DFT results

Compound & Space group & System & Theory & Remark & Result & measured \\
\hline
orthorhombic WNi$_2$Co & Ama2, orthorhombic & - & DFT-r2SCAN & - & shear modulus (Hill average) 114.9 GPa; Young's modulus (Hill average) 303.4 GPa; highest zone-centre vibration of the computed cell 288.2 cm⁻¹; Poisson's ratio (Hill average) 0.321; longitudinal speed of sound in a polycrystal 5.775 km/s; transverse speed of sound in a polycrystal 2.968 km/s & - \\
orthorhombic germanium disulfide (GeS$_2$) & Fdd2, orthorhombic & (010) surface, 15.0 Å thick layer & DFT-r2SCAN & - & surface energy 0.30 J/m2 & - \\
trigonal SbTe & P$\bar{3}$m1, trigonal & Li$_\text{Sb}$ (site 2 of 3), 1 out of 24 & rVV10 & - & substitution energy -1.02 eV & - \\
tetragonal SrCuSeF & P4/nmm, tetragonal & (100) surface, 6.0 Å thick layer & DFT-HSE06 & - & calculated smallest direct gap 1.757 eV & SrCuSeF (P4/nmm): optical gap = 2.8 eV (at an unstated temperature, by optical transmission, on a film) \\
tetragonal Nb$_6$VPd & I4/mmm, tetragonal & (100) surface, 9.1 Å thick layer & r²SCAN+SOC & - & work function 4.36 eV & - \\
monoclinic CsHPtF$_6$ & C2, monoclinic & neutral V$_\text{F}$ (site 3 of 3), relative to the pure elements, supercell of 36 atoms & GAM & doubtful: it includes the strain energy of another functional's geometry & defect formation energy 2.09 eV & - \\
Cu2CdGeS3Te & Cm & (010) surface, 7.9 Å film & DFT-PBEsol & - & electron affinity 3.95 eV & - \\
cubic Ti$_6$PdAu & Pm$\bar{3}$, cubic & Pt$_\text{Pd}$, 1 out of 4 & DFT-r2SCAN & - & substitution energy -1.41 eV & - \\
orthorhombic VPtB & Cmcm, orthorhombic & (001) surface, 4.4 Å thick layer & SevenNet-0 (machine-learned potential) & - & surface energy 2.60 J/m2 & - \\
monoclinic AcHO$_2$ & P2$_1$/m, monoclinic & (100) surface, 13.0 Å thick layer & r²SCAN+D3(BJ)-ATM & - & ionization energy 4.62 eV & - \\
Sr9Al8SnSi18 & P1 & middle pair & DFT-PBEsol & - & density of states within about 0.4 eV of the Fermi level 0.239 states/eV per atom & - \\
tetragonal Cs$_2$NbClI$_5$ & I4mm, tetragonal & K$_\text{Cs}$, with 25% potassium & DFT-r2SCAN & - & density of states within about 0.4 eV of the Fermi level 0.772 states/eV per atom & - \\